## monoclinic Te<sub>4</sub>V<sub>5</sub> [C2/m, No. 12], spin-restricted
r²SCAN+rVV10 results
computed electronic band gap: 0.00 eV

## orthorhombic AlHf<sub>2</sub>NZr [Cmcm, No. 63]
r²SCAN results
computed electronic band gap: 0.00 eV

## triclinic Cu<sub>2</sub>Se<sub>3</sub>SnTeZn [P1, No. 1]
HSE06 results
computed electronic band gap: 0.75 eV

## monoclinic BiMg<sub>2</sub>O<sub>4</sub> [C2/m, No. 12]
HSE06 results
computed electronic band gap: 0.53 eV

## orthorhombic Ca<sub>2</sub>O<sub>4</sub>Pb [Pbam, No. 55]
DD-r²SCANH with spin-orbit coupling results
computed electronic band gap: 3.57 eV
measured: band gap 2.94 eV (orthorhombic, powder)

## tetragonal Ga<sub>2</sub>MgN<sub>4</sub>Si [I-42m, No. 121]
HSE06+D3 results
computed electronic band gap: 4.41 eV

## monoclinic O<sub>32</sub>TiY<sub>15</sub> [Cm, No. 8]
HSE06 results
computed electronic band gap: 2.77 eV

## monoclinic O<sub>3</sub>SbSr [P2<sub>1</sub>/c, No. 14]
HSE06 results
computed electronic band gap: 2.01 eV

## AlSiSe [R-3m]
HSE06 with spin-orbit coupling results
computed electronic band gap: 1.90 eV

## monoclinic BSe<sub>2</sub> [P2<sub>1</sub>, No. 4], spin-restricted
r²SCAN+rVV10 results
computed electronic band gap: 1.76 eV

## AgP15 [P-1]
HSE06 results
computed electronic band gap: 1.64 eV

## Cu2GaBO4 [I-4]
r²SCAN results
computed electronic band gap: 0.00 eV

## rhombohedral Sn<sub>3</sub>Te<sub>4</sub> [R-3m, No. 166]
HSE06 results
computed electronic band gap: 0.00 eV

## monoclinic B<sub>2</sub>BaO<sub>5</sub>Zn [C2, No. 5]
HSE06 results
computed electronic band gap: 5.46 eV

## tetragonal Ge<sub>3</sub>Ru<sub>2</sub> [P-4c2, No. 116]
HSE06 results
computed electronic band gap: 0.77 eV
measured: band gap 0.34 eV (tetragonal (high-temperature), high-temperature phase, from resistivity, resistivity vs temperature)

## monoclinic I<sub>4</sub>MnSn [C2/m, No. 12]
HSE06 results
computed electronic band gap: 2.61 eV